First-principles data

Crystal & Symmetry & Case & Functional & Remark & Result & expt. \\
\hline
Cd$_{2}$Mg$_{4}$S$_{5}$Se & R3m & - & r²SCAN+D3(BJ) & - & calculated smallest direct gap 2.492 eV & - \\
Al$_{6}$As$_{3}$GaP$_{4}$ & R3m & +2% biaxial strain in the (11-20) plane, other dimensions held & PBEsol & - & lowest optical phonon at the zone centre (negative if imaginary) 44.32 cm⁻¹ & - \\
Sc2RuPt & P4/mmm & +2% biaxial strain in the (100) plane & PBEsol & - & lowest optical phonon at the zone centre (negative if imaginary) 119.0 cm⁻¹ & - \\
Ge2Si & P-62m & - & optB86b-vdW & - & calculated band gap 0.00 eV & - \\
LiZn2GaS4 & I-42m & - & PBEsol & - & volume 19.4 Å³ per atom & - \\
Y3PdIn2 & P-3m1 & - & PBEsol & - & lowest optical phonon at the zone centre (negative if imaginary) -46.84 cm⁻¹ & - \\
GaPtZn$_{2}$ & P4/mmm & - & PBEsol & without LO-TO splitting & highest zone-center phonon 233 cm⁻¹ & - \\
ordered Sn$_{0.25}$Ge$_{0.75}$S & Pm & -2.4% biaxial strain in the (001) plane & rVV10 & - & volume 22.3 Å³ per atom & - \\
delafossite CuO$_{2}$Y & R$\bar{3}$m & - & r²SCAN+D3(BJ)-ATM & - & volume 15.2 Å³ per atom & - \\
In4Br3Cl & Cm & - & r2SCAN & - & bulk modulus 14 GPa & - \\
orthorhombic barium silicide & Pnma & - & r2SCAN & - & lattice constant a 9.049 Å; lattice constant b 6.752 Å; lattice constant c 11.60 Å; density 3.627 g/cm³; mean distance to the nearest neighbour 2.732 Å; shortest distance from Ba to its first shell of neighbours 3.391 Å & a = 8.92, b = 6.75, c = 11.57 Å (diffraction, on the paper's own axes), density 3.68 g/cm³ (orthorhombic BaSi2 type) \\
AgAu3TeSe & Cm & - & rVV10 & - & shear modulus (Hill average) 11.26 GPa; Young's modulus (Hill average) 29.93 GPa; highest zone-centre vibration of the computed cell 199.2 cm⁻¹; energy of mixing from Ag4TeSe and Au4TeSe in the P4mm structure -15.24 meV/atom; Poisson's ratio (Hill average) 0.330 & - \\
WNi3Cd2 & P4/mmm & - & r2SCAN & - & density of states within about 0.2 eV of the Fermi level 0.560 states/eV per atom & - \\
NiN & F-43m & on the lattice of MnN & PBEsol & - & density of states within about 0.2 eV of the Fermi level 0.846 states/eV per atom; mean Fermi velocity 5.091 10⁵ m/s; largest spin moment on one atom 0.000 μB & - \\
Ba$_{2}$LaO$_{6}$Ru & R$\bar{3}$ & +1.5% biaxial strain in the (0001) plane & HISS & not the ground state & magnetic moment 0.30 μB per atom & - \\
pyrochlore lutetium hafnate & Fd$\bar{3}$m & - & r2SCAN & - & lattice constant a 10.36 Å; density 9.774 g/cm³; mean distance to the nearest neighbour 2.111 Å & Lu2Hf2O7 (defect-fluorite, Fm-3m): density 9.95 g/cm³ \\